DFT results

compound, symmetry, case, method, remark, result, lab value
La1 Mg1 P2 Pt2, P3̄m1, -, N12, -, frequency of the lowest Γ-point optical mode (negative values denote imaginary frequencies) 66.43 cm^-1, -
Cu1 Si2, P4/mmm, -, rVV10, -, mean atomic volume 14.6 Å3/atom, -
Ba2V3O9, P21, -0.5% biaxial strain in the (001) plane, r2SCAN, -, cell length a 8.273 Å; b-axis length 5.867 Å; c 9.366 Å; volumetric mass density 4.579 g cm⁻³; mean NN distance 1.834 Å; shortest Ba–neighbor distance in the first coordination shell 2.619 Å, "Ba2V3O9 (P21): a = 8.117, b = 5.97, c = 9.29 Å (single crystal, single-crystal diffraction, on the paper's own axes)"
CaNiF6, R-3, "+4.5% uniaxial strain along [1-100], other dimensions held", PBEsol, without LO-TO splitting, highest optical phonon frequency at Γ 622 cm^-1, -
Ba1 H1 Na1 O1, P4/nmm, -, rMGGAC, -, calculated band gap 2.74 eV, -
Mg1 O8 P2 Sn1, C2/m, -, PBEsol, -, electron effective mass m* 0.55 m₀, -
Al4 Ga2 Ge1 La4 Sn1, Imm2, -, r2SCAN, -, mean atomic volume 25.0 Å3/atom, -
Ag1 Sn2 Te3, Immm, "uniaxial ε_[010] = +3%, ε⊥ = 0", HSE06, -, mean density of states in a window of roughly ±0.2 eV centred on EF 0.363 states/eV per atom; E_strain 7.197 meV per atom; uniaxial stress (tension positive) 2.523 GPa, -
chalcopyrite-type zinc tin phosphide, -, -, B3LYP, -, calculated smallest direct gap 1.976 eV, "band gap 1.66 eV (chalcopyrite, at Γ)"
Ge2 Pt1 Si1 Sr1, Fmm2, -, HSE06, -, mean density of states in a window of roughly ±0.4 eV centred on EF 0.276 states/eV per atom; enthalpy of mixing ΔH_mix from the I4mm end members SrPtGe₃ and SrPtSi₃ 9.702 meV per atom, -
NdInOSe2, P4/nmm, -, BEEF-vdW, -, mean atomic volume 23.1 Å3/atom, -
Zr2TaNbGe2, Immm, -, PET-OMat-S (machine-learned potential), -, formation energy -0.67 eV per atom, -
Rh2ZnIn, P4/mmm, -, PET-MAD-S 1.6 (machine-learned potential), -, formation energy -0.51 eV per atom, -
Cd2 S1 Se1, P3m1, -, HSE06, -, calculated band gap 1.69 eV, -
Fe2 Mn2 Ni1, I4mm, -, PBEsol, doubtful, mean atomic volume 10.6 Å3/atom, -
Al1 Cu6 Ir1, P4/mmm, -, PET-MAD-S 1.6 (machine-learned potential), -, C44 106.0 GPa; νH 0.340; longitudinal sound speed in the polycrystalline material 4.737 km s⁻¹; aggregate shear-wave velocity VS 2.330 km s⁻¹; Debye temperature from elastic wave velocities 338.6 K, -
AlIn3N4, Pm-3m, -, HSE06, -, formation energy 0.07 eV per atom, -
As5 B2 Ga1 In2, Cm, -, r2SCAN, -, mean atomic volume 20.7 Å3/atom, -
Fe1 Mn2 Zn1, P4/mmm, -, BEEF-vdW, -, frequency of the lowest Γ-point optical mode (negative values denote imaginary frequencies) 125.7 cm^-1, -
Pt6 Sn1 Zr1, Fm3̄m, -, PET-OMAD-S (machine-learned potential), -, aggregate shear-wave velocity VS 2.154 km s⁻¹; Debye temperature from elastic wave velocities 285.4 K, -
Ni1 Ru1, Pm3̄m, constrained to the NiMn lattice, HISS, -, calculated band gap 0.00 eV, -
Br4 Cs2 F2 Se1, I4/mmm, -, rMS-RPBEl, -, directionally averaged hole effective mass (harmonic mean) 2.668 m₀, -
Al2 Pt1 Ru1, Fm3̄m, -, PBEsol+DMFT, -, maximum long-time d-shell magnetic moment in the paramagnetic phase 0.074 μ_B; highest instantaneous on-site magnetic moment of the d electrons 1.355 μ_B; quasiparticle mass enhancement 1.104, -
Ta3NbRu6, Amm2, -, PET-OMat-S (machine-learned potential), -, polycrystalline shear modulus in the Voigt-Reuss-Hill approximation 73.36 GPa; Hill-averaged Young's modulus 198.4 GPa; Γ-point frequency of the computational cell's topmost phonon branch 249.7 cm^-1; enthalpy of mixing ΔH_mix from the I4/mmm end members Ta₂Ru₃ and Nb₂Ru₃ 0.667 meV per atom; νH 0.352; longitudinal sound speed in the polycrystalline material 4.979 km s⁻¹, -